{"compound": "WNi3Mg2", "space_group": "P4/mmm, tetragonal", "method": "TPSS", "volume [Å3/atom]": 13.4}
{"compound": "RuRh", "space_group": "I41/amd", "method": "r²SCAN+SOC", "volume [Å3/atom]": 13.6}
{"compound": "Au3Al", "space_group": "P-6m2, hexagonal", "method": "DFT (r2SCAN)", "volume [Å3/atom]": 17.1}
{"compound": "Sr2CdH6", "space_group": "Fm-3m", "method": "r²SCAN+D3(BJ)", "volume [Å3/atom]": 12.8}
{"compound": "BaP", "space_group": "C2/m", "method": "DFT (PBEsol)", "volume [Å3/atom]": 29.4}
{"compound": "YSeI", "space_group": "Pmmn", "system": "-1% biaxial strain in the (001) plane", "method": "rVV10", "volume [Å3/atom]": 34.9}
{"compound": "BaSi2", "space_group": "P6/mmm", "system": "-3% biaxial strain in the (11-20) plane", "lab value": "unstrained BaSi2 (P6/mmm): volume = 26.87 Å³/atom (diffraction)", "method": "DFT (LDA)", "volume [Å3/atom]": 23.0}
{"compound": "Ti4MoCo3", "space_group": "P4/mmm, tetragonal", "method": "r²SCAN+rVV10", "volume [Å3/atom]": 13.5}
{"compound": "NbRh2", "space_group": "Cmcm, orthorhombic", "method": "DFT (r2SCAN)", "volume [Å3/atom]": 15.0}
{"compound": "delafossite CuGaO2", "space_group": "R-3m, rhombohedral", "system": "-0.5% biaxial strain in the (10-10) plane", "lab value": "unstrained CuGaO2 (R-3m): volume = 11.32 Å³/atom (diffraction)", "method": "DFT (LDA)", "volume [Å3/atom]": 10.6}
{"compound": "Ga2AlSb3", "space_group": "F222, orthorhombic", "method": "AM05", "volume [Å3/atom]": 23.3}
{"compound": "MgLa2VO6", "space_group": "R-3, rhombohedral", "method": "r²SCAN+D3(BJ)", "volume [Å3/atom]": 11.8}
{"compound": "NaLiMgS2", "space_group": "I-4m2", "method": "DFT (r2SCAN)", "volume [Å3/atom]": 20.3}
{"compound": "TiTa2Ru3", "space_group": "P4/mmm, tetragonal", "method": "DFT (PBEsol)", "volume [Å3/atom]": 15.0}
{"compound": "Au3SbSe4", "space_group": "I-42m", "method": "hybrid DFT (HSE06)", "volume [Å3/atom]": 27.0}
{"compound": "211 MAX phase Zr2AlC", "method": "DFT (PBEsol)", "volume [Å3/atom]": 17.0}